Simulation summary

Task: estimate the LAK result for rocksalt CeS.
Answer: polycrystalline shear modulus G 40.6 GPa, E_iso 103 GPa, Poisson coefficient ν in the isotropic approximation 0.268, stiffness matrix element C11 180 GPa, stiffness matrix element C12 20.7 GPa and stiffness matrix element C13 20.7 GPa

Q: What does vdW-DF-cx give for Ca2N [R-3m]?
A: The polycrystalline shear modulus G is 16.7 GPa, the E_iso is 43.4 GPa, the Poisson coefficient ν in the isotropic approximation is 0.302, the stiffness matrix element C11 is 105 GPa, the stiffness matrix element C12 is 28.8 GPa and the stiffness matrix element C13 is 6.2 GPa.

Experimentally, GaAs (F-43m) has a shear modulus of 46.6 GPa, a Young's modulus of 123 GPa, a Poisson's ratio of 0.24, a C11 of 118.8 GPa (single crystal, 293 K, ultrasonic) and a C12 of 53.8 GPa (zincblende, 300 K, recommended value).
Task: estimate the vdW-DF-cx result for zinc-blende GaAs [F-43m].
Answer: polycrystalline shear modulus G 42.4 GPa, E_iso 105 GPa, Poisson coefficient ν in the isotropic approximation 0.239, stiffness matrix element C11 106 GPa, stiffness matrix element C12 47.8 GPa and stiffness matrix element C13 47.8 GPa

Experimentally, In2O3 (phase not stated) has a Young's modulus of 160.03 GPa (film, 298 K, crystallised by plasma bombardment at -800 V bias, on glass, 30 nm indentation depth, nanoindentation).
Q: What does r2SCAN+rVV10 give for bixbyite In2O3 [Ia-3]?
A: The polycrystalline shear modulus G is 64.3 GPa, the E_iso is 172 GPa, the Poisson coefficient ν in the isotropic approximation is 0.335, the stiffness matrix element C11 is 257 GPa, the stiffness matrix element C12 is 132 GPa and the stiffness matrix element C13 is 132 GPa.